First-principles data

| formula | space group | case | expt. | functional | remark | result |
|---|---|---|---|---|---|---|
| Cu2 La1 Ni3 | P6/mmm | under biaxial strain of -1.2% in the (0001) plane | unstrained Cu2 La1 Ni3 (Haucke compound, P6/mmm): band gap = 0 eV (a metal, no gap) | DFT (LDA) | - | theoretical VBM–CBM gap 0.0 eV |
| S1 Se1 Sn1 Sr1 | P4/mmm | - | - | DFT (LDA) | - | E_form -1.3 eV/atom |
| Au1 Ta1 | P4/nmm | -2.4% [100] uniaxial strain | - | DFT (r2SCAN) | doubtful | energy difference ΔE with respect to the unstrained lattice 8.229 meV per atom |
| SrAuCuSi2 | I-4m2 | - | - | DFT (r2SCAN) | - | DOS within ~0.2 eV of EF 0.297 states/eV per atom |
| As1 Ga1 | P4_2/mnm | - | As1 Ga1 (sphalerite, F-43m): band gap = 1.42 eV (298 K) | r2SCANh | - | theoretical lowest direct band-gap energy E_dir 1.509 eV |
| Au1 C2 S1 V4 | P-6m2 | - | - | OFR2 | doubtful: it includes the strain energy of another functional's geometry | E_form -0.7 eV/atom |
| Mg1 Te1 | R-3m | -2% [11-20] uniaxial strain | - | PET-OMat-S+D3(BJ) (machine-learned potential) | - | min. optical phonon freq. at Γ (imag. as negative) 61.80 cm-1 |
| In2 Zn1 Zr1 | I4/mmm | - | - | hybrid DFT (HSE06) | - | theoretical VBM–CBM gap 0.0 eV |
| CuAu-ordered GaAlAs2 | P-4m2 | - | - | hybrid DFT (HSE06) | - | theoretical lowest direct band-gap energy E_dir 1.954 eV |
| Ca2 Cu1 N1 Pt1 | P4/mmm | - | - | PET-OMat-S (machine-learned potential) | - | volume 18 Å³/atom |
| Co3 Ni8 Pd1 | C2/m | - | - | PET-OMat-S (machine-learned potential) | - | E_form 0.0 eV/atom |
| CrB-type NbB | Cmcm | - | volume = 11.39 Å³/atom (diffraction) | optB86b-vdW | - | volume 11 Å³/atom |
| Rb4 Se1 Te1 | P4/mmm | - | - | DFT (LDA) | - | E_form -1.1 eV/atom |
| Al3 Ga2 Zr1 | P-4m2 | - | - | DFT (r2SCAN) | - | volume 18 Å³/atom |
| Ag3 S1 Se3 Ta1 | R3m | - | - | DFT (PBEsol) | - | theoretical lowest direct band-gap energy E_dir 2.131 eV |
| BaSrGe4As4 | P2/m | - | - | rVV10 | - | B0 41 GPa |
| S3 Se1 Sr6 Te2 | C2 | - | - | PET-OMAD-S (machine-learned potential) | - | volume 30 Å³/atom |
| Al3 La3 Si2 Zn1 | P-62m | - | - | PBEsol+SOC | - | DOS within ~0.2 eV of EF 0.392 states/eV per atom |
| As4 Au1 Zr2 | P-4m2 | with the lattice vectors of Zr2CuAs4 | - | PET-OMat-S (machine-learned potential) | - | min. optical phonon freq. at Γ (imag. as negative) 56.98 cm-1 |
| Cd2Sn2S3Se | Cm | - | - | DFT (PBEsol) | - | mean distance between the cadmium site and the 6 closest atoms 2.922 angstrom |
| Fe1 Mn5 | Cmmm | - | - | DFT (PBEsol) | doubtful | E_form 0.0 eV/atom |
| Ge1 Ru1 Zr2 | P2_1/m | with the lattice vectors of Zr2CoGe | - | DFT (r2SCAN) | - | DOS within ~0.2 eV of EF 0.631 states/eV per atom |
| Ag1 Cu2 In1 | Ama2 | - | - | DFT (PBEsol) | - | θD from elastic constants 245.4 K |
| Co1 Cr2 | Fd-3m | -1.5% (111) biaxial strain, out-of-plane dimension fixed | - | WC | doubtful: the average over energy may be far from the value at the Fermi level itself, and can even change the other way | DOS within ~0.2 eV of EF 1.046 states/eV per atom |